cubic GeSe; PET-OMat-S (machine-learned potential); cell volume per atom: 22.8 Å^3/atom; vs experiment: GeSe (Pnma): volume = 22.91 Å³/atom (diffraction)
hexagonal Au3Cu3Sn2 (P-6m2), (0001) in-plane biaxial strain of +2%; DFT (r2SCAN); cell volume per atom: 17.3 Å^3/atom
tetragonal GeSc2Se2Te2 (I-4m2); DFT (PBEsol); cell volume per atom: 25.5 Å^3/atom
hexagonal BiTeCl (P63mc), (0001) in-plane biaxial strain of +4.5%; PBE+D3(BJ); cell volume per atom: 33.2 Å^3/atom
bronze-phase TiO2, ε_[010] = +1.2%, uniaxial; SevenNet-0 (machine-learned potential); cell volume per atom: 12.3 Å^3/atom; vs experiment: unstrained TiO2 (P42/mnm): volume = 10.41 Å³/atom (diffraction)
orthorhombic ordered Mg0.25Hg0.5Zn0.25O (Pmmm), under an applied pressure of 8 GPa; DFT (r2SCAN); cell volume per atom: 11.9 Å^3/atom
CdV2O6 (C2/m); DFT (PBEsol); cell volume per atom: 13.9 Å^3/atom; vs experiment: volume = 12.01 Å³/atom (diffraction)
tetragonal Hg6ZnS7 (I-4m2), under an applied pressure of 0.5 GPa; DFT-LDA; cell volume per atom: 23.7 Å^3/atom
monoclinic ordered In0.375Ga0.375Al0.25N (Cm); DFT (PBE); cell volume per atom: 13.0 Å^3/atom
monoclinic SnGe2N4 (P21/m), (100) in-plane biaxial strain of -1%; MACE-MPA-0 (machine-learned potential); cell volume per atom: 13.9 Å^3/atom
monoclinic AsGaSc2N4 (Pm); DFT (PBEsol); cell volume per atom: 13.1 Å^3/atom
Hg2Sn2STe3 (Pmmm); PET-MAD-S 1.6 (machine-learned potential); cell volume per atom: 28.4 Å^3/atom